DFT results

Task: estimate the GGA-PBEsol result for TaRu2 (P63/mmc).
Answer: calculated band gap 0.0 eV

Task: estimate the LDA+U result for O6 Os2 Sr1 (P-31m, No. 162) (remark: doubtful: so small a gap may close between the k-points).
Answer: calculated band gap 0.0 eV

Task: estimate the r²SCAN+SOC result for Ag2 Hg1 S2 Se2 Si1 (Fmm2, No. 42).
Answer: calculated band gap 0.5 eV

Q: What does HSE give for As1 Se3 Tl3 (R3m, No. 160) (at p = 0.5 GPa)?
A: The calculated band gap is 1.3 eV.
As measured, As1 Se3 Tl3 (R3m) at ambient pressure has a band gap of 1.3 eV.

Task: estimate the r²SCAN result for RbAg2AuS2 (C2/m) (+1.6% biaxial strain in the (010) plane, other dimensions held).
Answer: calculated band gap 2.0 eV

Q: What does r²SCAN give for AuBiS2 (R-3m) (-1.5% biaxial strain in the (0001) plane)?
A: The calculated band gap is 1.1 eV.

Task: estimate the HSE result for Lu3 O4 S3 Sc1 (Amm2, No. 38).
Answer: calculated band gap 3.0 eV

Task: estimate the optB88-vdW result for Al3 B1 N2 P2 (P-4m2, No. 115) (under biaxial strain of +2.4% in the (001) plane).
Answer: calculated band gap 0.9 eV

Task: estimate the HSE12s+SOC result for Pt1 Rb2 S2 (Immm, No. 71) (using the K2PtS2 cell parameters).
Answer: calculated band gap 2.6 eV

Q: What does HISS+SOC give for In7Al (P-6m2)?
A: The calculated band gap is 0.0 eV.

Q: What does GGA-PBEsol give for Al6 As4 Ga1 Sb3 (R3m, No. 160)?
A: The calculated band gap is 0.0 eV.

Task: estimate the HSE result for thortveitite-type In2Ge2O7 (C2/m) (+1.2% shear strain between [100] and [010]).
Answer: calculated band gap 3.9 eV
As measured, unstrained In2Ge2O7 (C2/m) has a band gap of 4.43 eV.

Task: estimate the HSE result for O8 Sb1 V2 Y1 (P2, No. 3).
Answer: calculated band gap 3.5 eV

Task: estimate the HSE result for Al1 In1 N4 Sc2 (R-3m, No. 166) (uniaxial strain ε = -1% along [0001]).
Answer: calculated band gap 2.6 eV

Task: estimate the vdW-DF-cx result for CuAl2-type AgIn2 (under biaxial strain of -4.5% in the (110) plane).
Answer: calculated band gap 0.0 eV
When unstrained AgIn2 (C16, I4/mcm) is measured, the band gap is 0 eV (a metal, no gap).

Task: estimate the r²SCAN result for O4 Pt1 Sn1 (P2/m, No. 10).
Answer: calculated band gap 0.4 eV

Q: What does HSE give for beta-Sn (I41/amd) (+1.6% biaxial strain in the (100) plane, other dimensions held)?
A: The calculated band gap is 0.0 eV.
As measured, unstrained Sn (I41/amd) has a band gap of 0 eV (a metal, no gap).

Task: estimate the HISS result for Al7 Cu2 (P-31m, No. 162).
Answer: calculated band gap 0.0 eV

Q: What does DD-r²SCANH give for F6 Sn1 Zn1 (R-3, No. 148)?
A: The calculated band gap is 9.7 eV.

Q: What does HSE give for Fe1 In3 (P42/mnm, No. 136)?
A: The calculated band gap is 0.5 eV.

Task: estimate the revPBE0 result for La4 Na2 O1 S11 Ta2 (P1, No. 1) (at p = 3 GPa).
Answer: calculated band gap 2.9 eV

Q: What does HSE give for rh-In2O3 ((11-20) in-plane biaxial strain of +1.5%, no out-of-plane cell relaxation)?
A: The calculated band gap is 2.5 eV.
In experiments on unstrained In2O3 (corundum (α), R-3c), the optical gap is 3.7 eV.

Task: estimate the HSE result for BaSrCaFeS6 (F-43m).
Answer: calculated band gap 0.0 eV

Task: estimate the GGA-PBEsol result for Hf1 N3 V1 Zr1 (P63mc, No. 186).
Answer: calculated band gap 0.0 eV